With non-SCC DFTB+LJ (tight binding), we obtain for hexagonal BN ((0001)-plane biaxial strain: +1%) a calculated smallest direct gap of 3.380 eV. As measured, BN (hexagonal (h-BN), P63/mmc) has a smallest direct gap of 6.45 eV (film, doped, 300 K, photocurrent excitation spectroscopy).
With PBE+D4, we obtain for chalcopyrite AgAlSe2 a volume of 24 Å³ per atom. Measurements on AgAlSe2 (I-42d) find a volume of 23.83 Å³/atom (diffraction).
With MACE-MPA-0+D3(BJ) (machine-learned potential), we obtain for SrZrAg2Pb2 (space group P-62m) (pressure: 2 GPa) a volume of 23 Å³ per atom.
Calculations on LuMn6Sn4Ge2 (space group P6/mmm) with PET-OMat-S (machine-learned potential) yield a formation energy of -0.2 eV per atom.
Calculations on La2LuYO6 (space group Pm) with DFT (PBEsol) yield a volume of 14 Å³ per atom.
With DFT (LDA), we obtain for GaAl3O6 (space group R-3) (remark: doubtful: it includes the strain energy of another functional's geometry) a formation energy of -3.1 eV per atom.
With DFT (LDA), we obtain for CsBa2PI2 (space group P-6m2) a density of 4.732 g/cm³, a mean distance to the nearest neighbour of 3.387 Å, a lattice constant a of 4.572 Å, a lattice constant c of 13.42 Å and a mean distance from the I site to its 6 nearest neighbours of 3.633 Å.
With DFT (r2SCAN), we obtain for a sheet of ZrPtS2Se2 (+0.75% biaxial strain in its plane) a mean distance to the nearest neighbour of 2.473 Å, a height between the outermost atoms of 3.153 Å, a shortest distance from Zr to its first shell of neighbours of 2.464 Å and a longest distance from Zr to its first shell of neighbours of 2.839 Å.
With PET-OMat-S (machine-learned potential), we obtain for SrPbCrNbO6 (space group F-43m) a volume of 13 Å³ per atom.
Calculations on tetragonal ZrO2 with hybrid DFT (HSE06) yield a calculated smallest direct gap of 5.847 eV. Experimentally, ZrO2 (tetragonal, P42/nmc) has a smallest direct gap of 5.87 eV (film, nanostructure, 5 nm layers in Al2O3 nanolaminate, Al2O3 absorption subtracted, optical transmission and reflection).
Calculations on simple cubic Bi with DFT (PBEsol) (remark: doubtful) yield a mean Fermi velocity of 16.98 10⁵ m/s.
With r2SCAN+rVV10, we obtain for MgZnO2 (space group Cm) (-1% biaxial strain in the (100) plane) a calculated band gap of 2.5 eV. Measurements on Mg0.5Zn0.5O (alloy) find a band gap of 4.5 eV (film).
Calculations on orthorhombic tridymite (SiO2) (space group C2221) (+1% biaxial strain in the (001) plane) with MACE-MPA-0 (machine-learned potential) yield an energy relative to the unstrained cell of 0.703 meV/atom and a mean in-plane stress, positive in tension of 0.661 GPa.
Calculations on BaCaRuO4 (space group I4mm) (-3% biaxial (001) strain at constant perpendicular cell length) with DFT (PBEsol) yield a density of states within about 0.2 eV of the Fermi level of 0.421 states/eV per atom, an energy relative to the unstrained cell of 34.07 meV/atom and a mean in-plane stress, positive in tension of -14.53 GPa.
Calculations on RuNi (space group R-3m) with SevenNet-0 (machine-learned potential) yield a formation energy of 0.2 eV per atom.
Calculations on Sn2S3O12 (space group R-3) ((0001)-plane biaxial strain: -1%) with rev-vdW-DF2 yield a calculated smallest direct gap of 2.819 eV.
Calculations on CdSnMgO3 (space group P4mm) with PBE+D3(BJ) yield a formation energy of -1.5 eV per atom.
Calculations on LiC (space group P63/mmc) with PET-OMat-S (machine-learned potential) yield an energy relative to the Immm structure of 2061 meV/atom.
Calculations on CsBiO2 (space group R-3m) with MACE-MPA-0 (machine-learned potential) yield a volume of 21 Å³ per atom.
Calculations on Co2ZrSi2 (space group I4/mmm) ((001)-plane biaxial strain: +2%) with DFT (PBEsol) yield a lattice constant a of 3.784 Å, a lattice constant c of 9.453 Å, a density of 6.510 g/cm³, a mean distance to the nearest neighbour of 2.374 Å, a shortest distance from Zr to its first shell of neighbours of 2.919 Å and a longest distance from Zr to its first shell of neighbours of 3.027 Å.
With LDA (VWN), we obtain for TiAgCoAl (space group Pmmm) (using the TiRhCoAl cell parameters) a calculated band gap of 0.0 eV.
With optB86b-vdW, we obtain for V2Te3 (space group R-3) ((0001)-plane biaxial strain: -1%) a calculated band gap of 0.0 eV.
Calculations on zinc-blende CdTe (space group F-43m) ((111)-plane biaxial strain: +2%) with DFT (LDA) yield a calculated smallest direct gap of 0.367 eV. Measurements on unstrained CdTe (zincblende, F-43m) find a band gap of 1.4 eV.
Calculations on MgCa2Zn2O5 (space group R3m) with DFT (PBE) yield an electron effective mass of 0.30 electron masses.